Simulation summary

According to G0W0+BSE, Sr2ZnTe2F2 [P-4m2] has a BSE refractive index at 589 nm of 2.458.

At the PET-OMAD-S (machine-learned potential) level, A15 V3Au [Pm-3n] shows a K0 of 195 GPa.

According to GGA-PBEsol, sodium strontium phosphide (NaSrP) [F-43m] has a conduction-band effective mass of 0.21 m₀.

At the HSE12s level, magnesium indium selenide (MgIn2Se4) [I422] shows a calculated electronic band gap of 0.62 eV.

At the r2SCAN meta-GGA level, SrHfAu2Ga2 intermetallic [P-6m2] shows a mean atomic volume of 21.4 A^3/atom.

At the HSE06+D3(BJ) level, ZrP2O6F2 [P-3m1] (+1% equibiaxial strain in (0001)) shows a lowest zone-centre optic mode frequency (negative when imaginary) of 52.45 cm⁻¹.

According to PET-OMat-S (machine-learned potential), NiCu2Al [P4/mmm] (remark: without LO-TO splitting) has a highest optical phonon frequency at Γ of 307 cm⁻¹.

At the r2SCAN meta-GGA level, Mg3ZnSe4 [Amm2] (remark: without LO-TO splitting) shows a highest optical phonon frequency at Γ of 325 cm⁻¹.

According to HSE06 hybrid DFT, thoria (ThO2) [Fm-3m] (uniaxially strained by -2.25% along [111], zero transverse strain) has a calculated smallest valence-to-conduction band gap at the same k-point of 6.271 eV. In experiments on unstrained ThO2 (Fm-3m), the band gap is 5.5 eV (approximate).

At the rMS-RPBEl level, hexagonal diamond silicon shows a mean atomic volume of 20.4 A^3/atom. Experimentally, Si (Fd-3m) has a volume of 20.02 Å³/atom (298 K, diffraction).

At the GGA-PBEsol level, Pb3S2Se [Cmcm] shows a mean atomic volume of 32.3 A^3/atom.

According to EV93, strontium manganese tungsten oxide (Sr2MnWO6) [I4/m] (remark: not the ground state) has a maximum spin magnetic moment on a single atom of 4.424 Bohr magnetons. Experiment gives Sr2MnWO6 (P21/c) an ordered moment of 4.54 μB (for Mn, 2.4 K, neutron powder diffraction).

At the r2SCAN meta-GGA level, copper zinc gallium sulfide (CuZn2GaS4) [I-4] shows a ρ of 4.272 g cm⁻³, an average nearest-neighbour interatomic distance of 2.303 angstrom, a unit cell dimension a of 5.338 angstrom, a c lattice constant of 10.70 angstrom and a ⟨dNN⟩ (Zn site, 4-fold coordination) of 2.335 angstrom.

At the r²SCAN+D3(BJ)+SOC level, LaZrCu2Ga2 intermetallic [P-6m2] shows a formation energy of -0.51 eV per atom.

At the OFR2 level, Mg2Zn2STe3 [Pmm2] (+1% uniaxial strain along [100]) shows an E_strained − E_unstrained of 0.347 meV/atom and an applied uniaxial stress (σ > 0 for tension) of 0.504 GPa.

At the DFT-LDA level, In5PAs4 [I-4m2] shows a c44 of 38.40 GPa, a VRH Poisson's ratio of 0.297, a Vickers hardness (empirical model) of 4.367 GPa, a longitudinal wave velocity of the polycrystalline aggregate of 4.246 km/s, an isotropic aggregate VS of 2.283 km/s and a θD from elastic constants of 252.7 K.